First-principles data

Calculations on Cd3Hg2S2Te3 (Cm) (-3% (001) biaxial strain) with Stillinger-Weber (force field) yield a mean atomic volume of 29 Å³/atom.

In experiments on WO3 (P21/c), the volume is 13.24 Å³/atom (diffraction). With r2SCAN+rVV10, we obtain for WO3 (P-421m) a mean atomic volume of 14 Å³/atom.